When Mg2 Pb8 S5 Se4 Te1 [Amm2, #38] is calculated with PBEsol, the volume is 26.3 Å³/atom. When Pb5 S1 Se2 Te2 [Imm2, #44] is calculated with r2SCAN, the volume is 31.1 Å³/atom. We ran PET-OMat-S (machine-learned potential) on Pt1 Zn8 [I4/mmm, #139] and found that its volume is 14.8 Å³/atom. When Na2Li3SbO5 [Cm] is calculated with MACE-MPA-0 (machine-learned potential), the volume is 11.7 Å³/atom. We ran r2SCAN on Ag1 Co4 Nb1 [F4̄3m, #216] (remark: doubtful) and found that its volume is 12.9 Å³/atom. We ran PET-OMAD-S (machine-learned potential) on In1 Ir4 Y5 [P4/mmm, #123] and found that its volume is 20.7 Å³/atom. We ran HSE06+D3 on Sb2SnTeSe4 [P1] and found that its volume is 35.4 Å³/atom. We ran PBEsol on Mg1 Os2 Ti1 [Cmmm, #65] and found that its volume is 14.6 Å³/atom. We ran PBEsol on As2 Cs1 Ru2 [I4/mmm, #139] and found that its volume is 23.3 Å³/atom. We ran r2SCAN on As1 Ba4 Sb3 [P1, #1] and found that its volume is 38.8 Å³/atom. In experiments on Si (Fd-3m), the volume is 20.02 Å³/atom (diffraction). We ran GFN1-xTB (tight binding) on bct silicon [I4/mmm, #139] and found that its volume is 23.1 Å³/atom. When CsNaMgO2 [C2/c] is calculated with PBEsol, the volume is 16.7 Å³/atom.